Compound; Symmetry; Functional; Remark; Result; experiment
CaV2O(PO4)2; Pnma; r2SCAN+U; the magnetic order is undecided; "largest atomic magnetic moment 1.60 μ_B; magnetisation μ0M 0.28 T; energy of the lowest non-ferromagnetic order relative to the ferromagnetic state 1 meV per magnetic atom"; -
AgVP2S6; P1; r2SCAN+rVV10; the magnetic order is undecided; "largest atomic magnetic moment 1.76 μ_B; magnetisation μ0M 0.11 T; energy of the lowest non-ferromagnetic order relative to the ferromagnetic state 1 meV per magnetic atom"; -
NbMn6Ge6; P6/mmm; r2SCAN meta-GGA; the magnetic order is undecided; "largest atomic magnetic moment 2.42 μ_B; magnetisation μ0M 0.00 T; magnitude of the spin polarisation of the Fermi-level density of states 0.00 %; energy of the lowest non-ferromagnetic order relative to the ferromagnetic state -2 meV per magnetic atom"; -
UPt3; P63/mmc; r2SCAN meta-GGA; -; "largest atomic magnetic moment 1.74 μ_B; magnetisation μ0M 0.31 T; magnitude of the spin polarisation of the Fermi-level density of states 77 %; energy of the lowest non-ferromagnetic order relative to the ferromagnetic state 14 meV per magnetic atom"; ordered moment 0.02 μB (MgCd3 type, for U, approximate value, neutron diffraction)
Co2Sc2O3Se2; Immm; r2SCAN+U; -; "largest atomic magnetic moment 2.41 μ_B; magnetisation μ0M 0.00 T; energy of the lowest non-ferromagnetic order relative to the ferromagnetic state -53 meV per magnetic atom"; -
Mn2Sn3O8; C2/m; r2SCAN+U; -; "largest atomic magnetic moment 4.14 μ_B; magnetisation μ0M 0.00 T; energy of the lowest non-ferromagnetic order relative to the ferromagnetic state -1 meV per magnetic atom"; -
L10 MnGa; P4/mmm; r2SCAN meta-GGA; -; "largest atomic magnetic moment 3.44 μ_B; magnetisation μ0M 0.00 T; magnitude of the spin polarisation of the Fermi-level density of states 0.00 %; energy of the lowest non-ferromagnetic order relative to the ferromagnetic state -72.6 meV per magnetic atom"; MnGa (L1_0, P4/mmm): saturation magnetisation 0.78 T
Ba6Re2ON6; R-3; r2SCAN meta-GGA; -; "largest atomic magnetic moment 0.10 μ_B; magnetisation μ0M 0.00 T; magnitude of the spin polarisation of the Fermi-level density of states 0.00 %"; -
CaMnFeGe2; I-4m2; r2SCAN meta-GGA; -; "largest atomic magnetic moment 3.49 μ_B; magnetisation μ0M 0.00 T; magnitude of the spin polarisation of the Fermi-level density of states 0.00 %; energy of the lowest non-ferromagnetic order relative to the ferromagnetic state -73 meV per magnetic atom"; -
Fe4Ni15Zn; P4/mmm; r2SCAN meta-GGA; -; "largest atomic magnetic moment 3.18 μ_B; magnetisation μ0M 1.20 T; magnitude of the spin polarisation of the Fermi-level density of states 44 %; energy of the lowest non-ferromagnetic order relative to the ferromagnetic state 8 meV per magnetic atom"; -
Fe2TaAl; P4/mmm; r2SCAN meta-GGA; -; "largest atomic magnetic moment 1.40 μ_B; magnetisation μ0M 0.00 T; magnitude of the spin polarisation of the Fermi-level density of states 0.00 %; energy of the lowest non-ferromagnetic order relative to the ferromagnetic state -51 meV per magnetic atom"; -
Nb2MnFe3; P63/mmc; r2SCAN meta-GGA; -; "largest atomic magnetic moment 2.79 μ_B; magnetisation μ0M 0.30 T; magnitude of the spin polarisation of the Fermi-level density of states 5 %; energy of the lowest non-ferromagnetic order relative to the ferromagnetic state -48 meV per magnetic atom"; -
Co8Zn; I4/mmm; r2SCAN meta-GGA; -; "largest atomic magnetic moment 1.91 μ_B; magnetisation μ0M 1.67 T; magnitude of the spin polarisation of the Fermi-level density of states 61 %; energy of the lowest non-ferromagnetic order relative to the ferromagnetic state 190 meV per magnetic atom"; -
Sm3Co2Ge4; C2/m; r2SCAN meta-GGA; 4f moments left out; "largest atomic magnetic moment 1.30 μ_B; magnetisation μ0M 0.00 T; magnitude of the spin polarisation of the Fermi-level density of states 0.00 %; energy of the lowest non-ferromagnetic order relative to the ferromagnetic state -36 meV per magnetic atom"; -
Cr5B2P; I4/mcm; r2SCAN meta-GGA; the magnetic order is undecided; "largest atomic magnetic moment 1.29 μ_B; magnetisation μ0M 0.59 T; magnitude of the spin polarisation of the Fermi-level density of states 13 %"; -
Mg2VCl6; C2/m; r2SCAN+U+rVV10; -; "largest atomic magnetic moment 2.50 μ_B; energy of the lowest non-ferromagnetic order relative to the ferromagnetic state -1 meV per magnetic atom"; -
L10 FePd; P4/mmm; r2SCAN meta-GGA; -; "largest atomic magnetic moment 3.26 μ_B; magnetisation μ0M 1.49 T; magnitude of the spin polarisation of the Fermi-level density of states 59 %; energy of the lowest non-ferromagnetic order relative to the ferromagnetic state 88 meV per magnetic atom"; "ordered moment 3.01 μB (for Fe, extrapolated from room temperature to 0 K, by neutron diffraction); FePd (tetragonal, P4/mmm): saturation magnetisation 1.39 T"
ScTiO; P4/nmm; r2SCAN meta-GGA; -; "largest atomic magnetic moment 0.59 μ_B; magnetisation μ0M 0.00 T; magnitude of the spin polarisation of the Fermi-level density of states 0.00 %; energy of the lowest non-ferromagnetic order relative to the ferromagnetic state -32 meV per magnetic atom"; -
Ti4TaRe; P4/mmm; r2SCAN meta-GGA; -; "largest atomic magnetic moment 0.98 μ_B; magnetisation μ0M 0.00 T; magnitude of the spin polarisation of the Fermi-level density of states 0.00 %; energy of the lowest non-ferromagnetic order relative to the ferromagnetic state -32 meV per magnetic atom"; -
MgCdFe4O8; R3m; r2SCAN+U; -; "largest atomic magnetic moment 3.95 μ_B; magnetisation μ0M 0.74 T; energy of the lowest non-ferromagnetic order relative to the ferromagnetic state -111 meV per magnetic atom"; -
Ni3Fe2(SeO3)6·2H2O; P-1; r2SCAN+U+rVV10; -; "largest atomic magnetic moment 3.95 μ_B; magnetisation μ0M 0.00 T; energy of the lowest non-ferromagnetic order relative to the ferromagnetic state -18 meV per magnetic atom"; -
CaLaNiFeO6; Pc; r2SCAN meta-GGA; -; "largest atomic magnetic moment 2.76 μ_B; magnetisation μ0M 0.53 T; energy of the lowest non-ferromagnetic order relative to the ferromagnetic state 29 meV per magnetic atom"; -
Mn3B2; P4/mbm; r2SCAN meta-GGA; -; "largest atomic magnetic moment 2.08 μ_B; magnetisation μ0M 1.48 T; magnitude of the spin polarisation of the Fermi-level density of states 56 %; energy of the lowest non-ferromagnetic order relative to the ferromagnetic state 10 meV per magnetic atom"; -
MnPt5; Cmmm; r2SCAN meta-GGA; -; "largest atomic magnetic moment 4.09 μ_B; magnetisation μ0M 0.67 T; magnitude of the spin polarisation of the Fermi-level density of states 23 %; energy of the lowest non-ferromagnetic order relative to the ferromagnetic state 5 meV per magnetic atom"; -
Gd3Os; Pnma; r2SCAN meta-GGA; the magnetic order is undecided; "largest atomic magnetic moment 7.16 μ_B; magnetisation μ0M 0.00 T; magnitude of the spin polarisation of the Fermi-level density of states 0.00 %; energy of the lowest non-ferromagnetic order relative to the ferromagnetic state -9 meV per magnetic atom"; -
Cu2MnI4; I-42m; HSEsol; -; "largest atomic magnetic moment 4.49 μ_B; magnetisation μ0M 0.00 T; energy of the lowest non-ferromagnetic order relative to the ferromagnetic state -1 meV per magnetic atom"; -
Ba3Cr2MoO9; P63/mmc; r2SCAN meta-GGA; -; "largest atomic magnetic moment 2.22 μ_B; magnetisation μ0M 0.00 T; energy of the lowest non-ferromagnetic order relative to the ferromagnetic state -99 meV per magnetic atom"; -
ThRu2; Fd-3m; r2SCAN meta-GGA; the magnetic order is undecided; "largest atomic magnetic moment 0.34 μ_B; magnetisation μ0M 0.03 T; magnitude of the spin polarisation of the Fermi-level density of states 13 %; energy of the lowest non-ferromagnetic order relative to the ferromagnetic state -2 meV per magnetic atom"; -
CaFe2Si2; I4/mmm; r2SCAN meta-GGA; -; "largest atomic magnetic moment 2.35 μ_B; magnetisation μ0M 0.00 T; magnitude of the spin polarisation of the Fermi-level density of states 0.00 %; energy of the lowest non-ferromagnetic order relative to the ferromagnetic state -7 meV per magnetic atom"; -
Sc3Pb; I4/mmm; r2SCAN meta-GGA; -; "largest atomic magnetic moment 0.28 μ_B; magnetisation μ0M 0.12 T; magnitude of the spin polarisation of the Fermi-level density of states 68 %; energy of the lowest non-ferromagnetic order relative to the ferromagnetic state 5 meV per magnetic atom"; -
Li2MnSiS4; I-4; HSE06 hybrid DFT; -; "largest atomic magnetic moment 4.32 μ_B; magnetisation μ0M 0.00 T; energy of the lowest non-ferromagnetic order relative to the ferromagnetic state -3 meV per magnetic atom"; -
Cr2IrAl2B2; Cmmm; r2SCAN meta-GGA; the magnetic order is undecided; "largest atomic magnetic moment 0.42 μ_B; magnetisation μ0M 0.13 T; magnitude of the spin polarisation of the Fermi-level density of states 41 %; energy of the lowest non-ferromagnetic order relative to the ferromagnetic state 1 meV per magnetic atom"; -